Simulation summary

At the DFT-LDA level, a neutral As vacancy (next to 2 Ga and 2 In) in In2GaAs3 (I-4m2) (30-atom cell) shows an average nearest-neighbor outward relaxation at the defect site of -0.250 Å and a greatest distance moved by any host atom of 0.612 Å.
At the DFT (PBEsol) level, a neutral C-on-Re antisite in Re2C (P63/mmc) (24-atom cell) shows a density of states within about 0.4 eV of the Fermi energy of 0.359 states/eV per atom.
At the PBE+D3(BJ) level, Si$_2$N$_2$O(110) (Cmc2$_1$) (film thickness 4.7 Å) shows a CBM depth below vacuum of 3.06 eV.
According to DFT (PBEsol), a vanadium dopant on a Mn site in L10 PtMn (substitution level 1/16) has a cell parameter a of 2.736 Å, a c of 3.703 Å, a mean dopant-site bond length (CN = 12) of 2.688 Å and an atomic volume change ΔΩ/Ω$_0$ of -0.216 %.
According to DFT-LDA, a N dopant on a C site in TiNbAlC (P$\bar{6}$m2) (12.5% N-doped) has a density of states within about 0.4 eV of the Fermi energy of 0.369 states/eV per atom.
At the DFT (PBEsol) level, the (001) surface of InGaBi2 (P-4m2) (14.4 Å film) shows a work function φ of 4.34 eV.
According to HSE06@PBE, beta-ZnP$_2$(001) (film thickness 3.7 Å) has a calculated VBM–CBM gap of 1.45 eV. In experiments on bulk ZnP2 (beta, monoclinic, P21/c), the band gap is 1.6 eV (exciton optical spectroscopy).
According to DFT (PBEsol), a Sc dopant on a Ti site (site 1 of 3) in TiSiC$_2$ (P3m1) (substitution level 1/9) has a calculated largest energy gap near the Fermi level of 0.503 eV and a calculated HOMO-LUMO energy gap ΔE$_{HL}$ of 0.000 eV.
At the r2SCAN+D3(BJ) level, an As dopant on a Se site (site 4 of 7) in Ta$_2$Mo$_2$SSe$_7$ (P3m1) (4.76% As-doped) shows a cell parameter a of 3.368 Å, a c of 25.56 Å, a mean dopant-site bond length (CN = 3) of 2.522 Å and an atomic volume change ΔΩ/Ω$_0$ of -0.246 %.
According to DFT (PBEsol), a neutral Te-on-Cd antisite (next to 3 Se and 1 Te) in Cd2SeTe (R3m) (28-atom cell) has an average nearest-neighbor outward relaxation at the defect site of 0.136 Å and a greatest distance moved by any host atom of 0.229 Å.
At the DFT (PBEsol) level, Zr$_2$Si(100) (I4/mcm) (film thickness 13.1 Å) shows a density of states within about 0.2 eV of the Fermi energy of 0.722 states/eV per atom.
According to DFT-LDA, LuGaAl$_6$O$_{12}$ (R3) (remark: doubtful: it includes the strain energy of another functional's geometry) has an E$_{form}$ of -3.24 eV/atom.